DFT results

When substitutional Nb on the Hf site (NbHf) (site 1 of 2) in hafnium indium carbide (space group R3m) (1 in 14) is calculated with mBEEF, the density of states N(E) averaged over approximately EF ± 0.4 eV is 0.311 states/eV per atom.
We ran DFT-LDA on the ZrCd3(111) surface (space group Pm-3m) (15.0 Å film) (remark: doubtful: it includes the strain energy of another functional's geometry) and found that its surface energy is 1.29 J/m².
When MgHfSb (space group Fmmm) is calculated with DFT (r2SCAN), the cell length a is 6.105 Å, the cell length b is 6.122 Å, the cell length c is 14.75 Å, the D_calc is 7.820 g/cm3, the average nearest-neighbor distance ⟨dNN⟩ is 2.942 Å and the Sb–neighbour distance averaged over the 9 closest atoms is 3.031 Å.
We ran DFT (r2SCAN) on Co8Au (space group I4/mmm) and found that its net magnetization is 1.63 μB/atom.
When substitutional Hf on the Sn site (HfSn) in calcium stannate (space group R-3) (1 in 8) is calculated with hybrid DFT (HSE06), the calculated width of the largest electronic gap close to EF is 4.961 eV and the calculated HOMO-LUMO energy gap ΔEHL is 4.961 eV. When undoped CaSnO3 (R-3) is measured, the band gap is 4.4 eV (powder, optical absorption).
We ran DFT-LDA on BaGa4Al3 (space group P4/mmm) and found that its elastic stiffness constant C33 is 135.0 GPa, its elastic stiffness constant C44 is 46.88 GPa and its polycrystalline Poisson's ratio ν (Hill average) is 0.251.
When the ordered Hg0.5Zn0.5O(11-20) surface (space group R-3m) (9.6 Å film) is calculated with DFT-LDA (remark: doubtful: it includes the strain energy of another functional's geometry), the surface energy is 0.66 J/m².
We ran WC on the NiAgCu2(100) surface (space group I4/mmm) (9.3 Å film) and found that its calculated bandgap is 0.00 eV.
We ran DFT (r2SCAN) on the NiSn(10-10) surface (space group P6/mmm) (10.6 Å film) and found that its density of states N(E) averaged over approximately EF ± 0.2 eV is 0.610 states/eV per atom.
When the (11-20) surface of ZrInSeS (space group R3m) (7.2 Å film) is calculated with DFT (r2SCAN), the density of states N(E) averaged over approximately EF ± 0.2 eV is 0.400 states/eV per atom.
When the zirconium diselenide(100) surface (space group Pca21) (13.3 Å film) is calculated with DFT (r2SCAN), the average nearest-neighbor distance ⟨dNN⟩ is 2.604 Å, the slab thickness d between the centres of the outermost atoms is 12.32 Å and the minimum atomic pair distance r_min is 2.460 Å.
When a neutral Ca vacancy in CaPd2P2 (space group P2/m) (30-atom cell, from the pure elements) is calculated with r2SCAN+SOC (remark: doubtful: it includes the strain energy of another functional's geometry), the formation enthalpy is 3.16 eV.